* HfAu in P4/nmm: RPA@r²SCAN formation enthalpy -0.54 eV per atom
* Mg4Bi2AsPO12 in Amm2: mTASK electron band mass 0.90 mₑ
* CsIrSe2 in R-3m, with the lattice vectors of CsIrS2: DFT (PBEsol) total (electronic + ionic) dielectric constant 13.1
* scheelite-type YVO4 in I41/a: r2SCAN meta-GGA lowest zone-center optical phonon frequency (negative if imaginary) 151.9 1/cm
* Rh5CuAl4 in P4/mmm: HSE06 hybrid DFT (remark: doubtful: it includes the strain energy of another functional's geometry) formation enthalpy -1.12 eV per atom
* Ca4NSbTe in Cmcm: DFT (PBEsol) formation enthalpy -1.29 eV per atom
* Mg5ZnO6 in P4/mmm, P = 6 GPa: PET-MAD-S 1.6 (machine-learned potential) atomic volume 9.0 Å³ per atom
* AgZn5 in P-62m: DFT (PBEsol) c33 158.8 GPa, c44 61.09 GPa, polarization-averaged intraband plasma energy 6.713 eV, in-plane Drude plasma frequency 5.980 eV, Drude plasma energy ħω_p along the c axis 7.980 eV, direction-averaged resistivity scaling figure of merit (ρ_0λ) 14.66 10⁻¹⁶ Ω m²
* Nb4VZn in Amm2: r2SCAN meta-GGA mean bond length at the Nb site for 8-fold coordination 2.791 Å
* NaAgAl2S4 in I-4, under biaxial strain of +2% in the (001) plane: r²SCAN+D3(BJ) theoretical direct gap E_g,dir 3.175 eV
* MnTe2 in P-3m1, on the lattice of VTe2: DFT-LDA electronic DOS in a window of about ±0.2 eV centered on the Fermi energy 0.661 states/eV per atom, average band velocity magnitude at E_F 3.578 10⁵ m/s, spin polarization near E_F -36.90 %, maximum local spin moment 2.170 μ_B [measured: unstrained MnTe2 (cubic, Pa-3): ordered moment 5 μB (for Mn, 4.2 K)]
* Pd2GaSi in P4/mmm: r2SCAN meta-GGA volumetric mass density 9.044 g cm⁻³, mean nearest-neighbour distance 2.612 Å, lattice parameter a 3.020 Å, lattice constant c 6.255 Å, average of the 13 shortest interatomic distances from the Pd site 2.781 Å
* Ta2TiSi2C5 in P3m1, under biaxial strain of -4.5% in the (11-20) plane: PET-OMAD-S (machine-learned potential) strain energy 58.45 meV atom⁻¹, average in-plane stress (tensile positive) -16.39 GPa
* W2Rh in Fd-3m, on the lattice of Cr2Rh: DFT-LDA theoretical bandgap energy 0.00 eV
* Co5Al2In in I4/mmm: DFT (PBEsol) formation enthalpy -0.13 eV per atom
* SrMg5 in F-43m: DFT (PBEsol) lowest zone-center optical phonon frequency (negative if imaginary) 107.4 1/cm, electron-phonon coupling constant λ 0.374, electron mean free path λ (300 K) 9.787 nm
* Ta3Sn in Pm-3n, -1.2% biaxial strain in the (001) plane: optB88-vdW electronic DOS in a window of about ±0.2 eV centered on the Fermi energy 1.199 states/eV per atom, strain energy 4.482 meV atom⁻¹, average in-plane stress (tensile positive) -3.686 GPa
* ZrPd2O6 in P-31m, -0.5% axial strain in the [1-100] direction: r2SCAN meta-GGA strain energy 0.191 meV atom⁻¹, uniaxial normal stress (compression negative) -1.082 GPa
* fluorite-type SnO2 in Fm-3m: DFT-LDA formation enthalpy -1.92 eV per atom [measured: SnO2 (rutile, P42/mnm): formation enthalpy -138.8 kcal/mol]
* In2Ga2PNAs2 in Pm: r2SCAN meta-GGA volumetric mass density 5.468 g cm⁻³, mean nearest-neighbour distance 2.235 Å, lattice parameter a 6.466 Å, b lattice parameter 3.923 Å, lattice constant c 6.751 Å, conventional-cell β 90.04 deg
* MnPSe4 in P-1: r²SCAN+rVV10 atomic volume 21.3 Å³ per atom
* YNbO4 in P2/c, P = 7.5 GPa: r²SCAN+D3(BJ) lowest zone-center optical phonon frequency (negative if imaginary) 149.5 1/cm, relative permittivity ε_r (electronic contribution, averaged over directions) 4.631, zero-frequency electronic refractive index (directional average) 2.152
* NiMoP2 in P63/mmc: DFT (PBEsol) atomic volume 13.1 Å³ per atom
* Al5N4Sb in R3m: PET-MAD-S 1.6 (machine-learned potential) atomic volume 13.5 Å³ per atom
* A15 W: DFT (PBEsol) electronic DOS in a window of about ±0.4 eV centered on the Fermi energy 0.441 states/eV per atom
* Au3Cu in P4/mmm: DFT (PBEsol) (remark: without LO-TO splitting) highest Γ-point phonon frequency 201 1/cm
* HfMo3C4 in Cmmm: PET-OMat-S (machine-learned potential) polycrystalline shear modulus in the Voigt-Reuss-Hill approximation 150.4 GPa, VRH-averaged elastic modulus E 384.4 GPa, Hill-averaged Poisson ratio 0.278, longitudinal sound velocity v_l (polycrystalline) 7.056 km s⁻¹, speed of sound (shear waves, polycrystal) 3.914 km s⁻¹, Debye temperature from elastic wave velocities 585.9 K
* SrRh2Ge2 in I4/mmm: r2SCAN meta-GGA volumetric mass density 7.631 g cm⁻³, mean nearest-neighbour distance 2.617 Å, lattice parameter a 4.191 Å, lattice constant c 10.87 Å, average of the 4 shortest interatomic distances from the Rh site 2.447 Å [measured: a = 4.193, c = 10.724 Å (ThCr2Si2 type, X-ray powder diffraction)]
* SbRh3 in Pm-3m, under biaxial strain of -1.2% in the (001) plane: HISS lowest zone-center optical phonon frequency (negative if imaginary) 129.7 1/cm
* FeOsRhGe in F-43m: r2SCAN meta-GGA formation enthalpy -0.14 eV per atom
* Cu2TiSe3 in C2/m: r2SCAN meta-GGA direction-averaged hole mass m_h (harmonic mean) 0.576 mₑ
* delafossite CuGaO2, (10-10)-plane biaxial strain: +1%, cell clamped out of plane: r²SCAN50 theoretical direct gap E_g,dir 7.489 eV [measured: CuGaO2 (Pna21): optical gap 1.47 eV (at an unstated temperature, by diffuse reflectance, on a powder)]